Formula, Symmetry, Case, Method, Remark, Result, measured
Co₂Ni₂As₃P, Pmm2, pressure: 20 GPa, DFT-PBE, -, density of states within about 0.2 eV of the Fermi level 0.543 states/eV per atom, -
MnNi₂Zn, Pmmm, -, DFT-PBE, -, density of states within about 0.2 eV of the Fermi level 0.441 states/eV per atom; mean Fermi velocity 4.521 10⁵ m/s; spin polarisation near the Fermi level 3.13 %; largest spin moment on one atom 3.421 μB, -
Heusler MnPd2Sb, Fm-3m, -0.8% uniaxial strain along [001], LDA (VWN), -, density of states within about 0.2 eV of the Fermi level 0.454 states/eV per atom; mean Fermi velocity 5.194 10⁵ m/s; spin polarisation near the Fermi level -17.04 %; largest spin moment on one atom 3.888 μB, "unstrained MnPd2Sb (Fm-3m): ordered moment = 4.4 μB (for Mn, magnetic and neutron diffraction study)"
antiperovskite Sc3InB, Pm-3m, at 6 GPa, LAK, -, density of states within about 0.2 eV of the Fermi level 0.827 states/eV per atom, -
TiW₂NbSi₄, Pmm2, "under uniaxial strain of +2% in the [010] direction, other dimensions fixed", BLYP, doubtful: it relaxed to a cell whose proportions differ from the given one's by over 8%, "density of states within about 0.2 eV of the Fermi level 0.587 states/eV per atom; energy relative to the unstrained cell 4.630 meV/atom; uniaxial stress, positive in tension 4.517 GPa", -
monoclinic TaTe₂, C2/m, ε_biax = -1% in the (001) plane, LDA+SOC, -, density of states within about 0.2 eV of the Fermi level 0.386 states/eV per atom, -
alpha-MnTe, -, ε_biax = -2% in the (0001) plane, DFT-PBE, doubtful, density of states within about 0.2 eV of the Fermi level 0.179 states/eV per atom; energy relative to the unstrained cell 5.033 meV/atom, -
CoIr₂NiSi₄, Pm, pressure: 8 GPa, DFT-PBE, -, density of states within about 0.2 eV of the Fermi level 0.314 states/eV per atom, -
SbFeO₃, R3c, nonmagnetic calculation, PW91, -, density of states within about 0.2 eV of the Fermi level 0.747 states/eV per atom, -
FeNiS₄, P2/m, "under uniaxial strain of +1% in the [100] direction, other dimensions fixed", DFT (LDA), -, "density of states within about 0.2 eV of the Fermi level 0.555 states/eV per atom; energy relative to the unstrained cell 1.012 meV/atom; uniaxial stress, positive in tension 2.628 GPa", -
Cu2TeSe, P-6m2, -, DFT-PBE, -, density of states within about 0.2 eV of the Fermi level 0.571 states/eV per atom; mean Fermi velocity 6.156 10⁵ m/s, -
Sr₂RuNbO₆, I4/m, "(001) plane strained biaxially by -1.5%, remaining dimensions unchanged", DFT-PBEsol, -, "density of states within about 0.2 eV of the Fermi level 0.326 states/eV per atom; spin polarisation near the Fermi level -71.36 %; largest spin moment on one atom 0.726 μB; energy relative to the unstrained cell 7.728 meV/atom; mean in-plane stress, positive in tension -6.925 GPa", -
Ti₃Nb₂C₂N₃, Imm2, ε_biax = -2.25% in the (001) plane, DFT (r2SCAN), -, "density of states within about 0.2 eV of the Fermi level 0.391 states/eV per atom; energy relative to the unstrained cell 19.92 meV/atom; mean in-plane stress, positive in tension -13.90 GPa", -
ZrWS₄, P-6m2, ε_biax = -2% in the (0001) plane, GFN1-xTB (tight binding), doubtful: it relaxed to a cell whose proportions differ from the given one's by over 8%, "density of states within about 0.2 eV of the Fermi level 0.170 states/eV per atom; energy relative to the unstrained cell 9.844 meV/atom; mean in-plane stress, positive in tension -4.259 GPa", -
HfN, P63mc, -, TPSS, -, density of states within about 0.2 eV of the Fermi level 0.706 states/eV per atom; mean Fermi velocity 3.741 10⁵ m/s, -
ordered ReS₁.₅Se₀.₅, P3m1, -, rev-vdW-DF2, -, density of states within about 0.2 eV of the Fermi level 0.820 states/eV per atom; spin polarisation near the Fermi level 7.48 %; largest spin moment on one atom 0.172 μB, -